DFT results

When tetragonal Cd1 Cu2 Sc3 (P4/mmm) is calculated with PET-OMAD-S (machine-learned potential), the heat of formation is -0.3 eV/atom.
We ran PBEsol on hexagonal Fe3 Se4 (P63/m) and found that its heat of formation is -0.2 eV/atom. As measured, Fe3 Se4 (C2/m) has a formation enthalpy of -235 kJ/mol (give or take 0.044, at 298 K).